Calculated properties

With PBEsol, we obtain for a neutral vanadium-on-Mg antisite (site 1 of 2) in tetragonal Mg₂GaVP₄ in I4̄, no. 82 (32-atom cell, from the pure elements) a defect formation energy of 1.35 eV.

Experiment gives CrTe (P63/mmc) an ordered moment of 2.45 μB (NiAs type, for Cr). With LDA, we obtain for NiAs-type CrTe in P6₃/mmc, no. 194 a density of states within about 0.4 eV of the Fermi energy of 0.573 states/eV per atom, a spin polarisation in the vicinity of the Fermi level of 52.06 % and a largest on-site spin moment of 4.049 Bohr magnetons.

With PBEsol, we obtain for a (110) film of CaAu2Cd (about 7 Å thick, with In for the outermost Ca) (remark: doubtful) a density of states within about 0.2 eV of the Fermi energy of 0.300 states/eV per atom.

Calculations on a neutral Sn monovacancy (VSn) (site 3 of 3) in monoclinic MgSn₃O₄ in P2₁/m, no. 11 (32-atom cell) with r²SCAN yield a calculated largest energy gap near the Fermi level of 0.633 eV and a calculated E_gap (HOMO-LUMO) of 0.000 eV.

Calculations on cubic VNiP(110) surface in F4̄3m, no. 216 (3.8 Å film) with PBE yield a density of states within about 0.2 eV of the Fermi energy of 1.156 states/eV per atom, a spin polarisation in the vicinity of the Fermi level of 90.50 % and a largest on-site spin moment of 1.983 Bohr magnetons.

With PBE, we obtain for orthorhombic SrMgF₄ in Cmc2₁, no. 36 a cell parameter a of 3.973 Å, a b-axis length of 14.74 Å and a c-axis lattice parameter of 5.697 Å.

Calculations on monoclinic YInSc₈Ga₂N₁₂ in C2/m, no. 12 with r²SCAN+D3(BJ)-ATM+SOC (remark: doubtful: it includes the strain energy of another functional's geometry) yield an E_form of -1.64 eV atom⁻¹.

As measured, GaP (F-43m) has a band gap of 2.3 eV (p-type). With PBE+D3, we obtain for zinc-blende GaP in F-43m a calculated VBM–CBM gap of 1.58 eV.

Calculations on a Cu-on-Co substitution (CuCo) (site 1 of 2) in orthorhombic Co₃NiSi₈ in Pmmm, no. 47 (1 in 6) with revTPSS yield a density of states within about 0.4 eV of the Fermi energy of 0.190 states/eV per atom.

Experimentally, Bi2Te3 (R-3m) has an ionisation energy of 5.3 eV (photoemission threshold). Calculations on a sheet of Bi2Te3 in R-3m (2 layers) with PBE yield an ionization potential (IP) of 4.97 eV.

Measurements on MgO (Fm-3m) find a static permittivity of 9.7 (periclase, at 1 MHz). Calculations on MgO in Fm-3m with PBEsol yield a static εr of 10.0.

With PBEsol, we obtain for Si substituting for Al in CoCuAl2 in P4/mmm (1 in 16) (remark: doubtful: the cells may be in different spin or electronic states, so their differences needn't come from the stated change) a substitutional energy of 0.24 eV.

With PBEsol, we obtain for neutral H in an interstitial position (Hᵢ) in AlB2-type TaB₂ in P6/mmm, no. 191 (24-atom cell, Ta-rich) a defect formation energy of 2.44 eV.

With PBEsol, we obtain for a neutral Ni-on-Fe antisite (NiFe) (next to 4 Co, 4 Fe and 4 Ni) in orthorhombic Fe₆Co₃PdNi₂ in Cmmm, no. 65 (24-atom cell, from the pure elements) a defect formation energy of -0.19 eV.

Calculations on trigonal ScInAlN₃(112̄0) surface in P3m1, no. 156 (9.4 Å film) with PBEsol yield a CBM depth below vacuum of 3.84 eV.

Calculations on Sc2InAl3N6 in P31m with PBEsol yield an average electron effective mass of 0.34 m0.

Calculations on zinc-blende AlP in F-43m with SevenNet-l3i5 (machine-learned potential) yield a Voigt–Reuss–Hill shear modulus of 41.52 GPa, a polycrystalline Young's modulus (Hill) of 107.3 GPa, an elastic stiffness constant C11 of 120.3 GPa, an elastic stiffness constant C12 of 68.91 GPa, an elastic stiffness constant C44 of 57.25 GPa and a νH of 0.292.

With r²SCAN+rVV10, we obtain for monoclinic ordered Sn₀.₀₆₂₅Si₀.₂₅Ge₀.₆₈₇₅ in Pm, no. 6 a formation energy referenced to the Pm phases of Sn₅Ge₁₁ and Si₅Ge₁₁ of 13.16 meV/atom.

With PBEsol, we obtain for monoclinic Ni₃Sn₄(110) surface in C2/m, no. 12 (7.6 Å film) a specific surface energy of 1.27 J m-2.

Calculations on cubic ordered GaSb₀.₇₅P₀.₂₅ in P4̄3m, no. 215 with PBEsol yield a density of states within about 0.4 eV of the Fermi energy of 0.040 states/eV per atom, a Voigt–Reuss–Hill shear modulus of 34.12 GPa, a polycrystalline Young's modulus (Hill) of 85.48 GPa, a formation energy referenced to the F4̄3m phases of GaSb and GaP of 48.28 meV/atom, a νH of 0.253 and an empirically predicted hardness HV of 5.153 GPa.

Calculations on OsRuFe6C8 in R3 with LDA yield a calculated VBM–CBM gap of 0.19 eV.

Calculations on neutral C in an interstitial position (Cᵢ) in L10 NiFe in P4/mmm, no. 123 (under -4.5% of biaxial strain in the (001) plane, 32-atom cell, Fe-rich) with PBEsol yield a defect formation energy of 1.02 eV.

Experimentally, TiSi2 (Fddd) has a work function of 3.95 eV. Calculations on C54 TiSi₂(001) surface (8.5 Å film) with PBE yield a vacuum work function of 3.71 eV.

Calculations on an isolated sheet of CdI2-type VTe₂ (1 layer) with PBE+D3(BJ) yield a cleavage energy Ecl of 0.62 J m-2.

Calculations on hexagonal Pd₂BiSb(112̄0) surface in P6̄m2, no. 187 (6.3 Å film) with PW91 yield a calculated VBM–CBM gap of 0.00 eV.

Calculations on cubic BaPtAs(001) surface (6.7 Å film) with PBEsol yield a density of states within about 0.2 eV of the Fermi energy of 0.328 states/eV per atom.

Measurements on undoped InBO3 (R-3c) find a band gap of 5.4 eV (powder). With LDA, we obtain for a N-on-O substitution (NO) in calcite-type InBO₃ in R3̄c, no. 167 (1 in 24) (remark: doubtful) a calculated largest energy gap near the Fermi level of 1.617 eV.

With PET-MAD-S 1.6 (machine-learned potential), we obtain for cubic ordered AlAs₀.₂₅P₀.₇₅ in P4̄3m, no. 215 a polycrystalline longitudinal elastic wave velocity vl of 7.086 km/s, a speed of sound (shear waves, polycrystal) of 4.076 km/s and an elastic Debye temperature θD of 487.8 K.

Calculations on rhombohedral ordered InP₀.₅Sb₀.₅(112̄0) surface in R3̄m, no. 166 (8.0 Å film) with PBE yield a mean distance to the closest neighbouring atom of 2.754 Å, a slab thickness between the outermost nuclei of 6.311 Å and a closest atom–atom distance of 2.571 Å.

Calculations on rhombohedral TiCrC₂(101̄0) surface in R3̄m, no. 166 (5.1 Å film) with r²SCAN (remark: doubtful) yield a density of states within about 0.2 eV of the Fermi energy of 0.643 states/eV per atom.

With TPSS, we obtain for monoclinic ordered Ga₀.₃₇₅Al₀.₆₂₅Sb₀.₃₇₅As₀.₆₂₅ in Cm, no. 8 an average electron effective mass of 0.06 m0.

With PBE, we obtain for a sheet of ZrTiTe2Se2 an E_form of -0.99 eV atom⁻¹.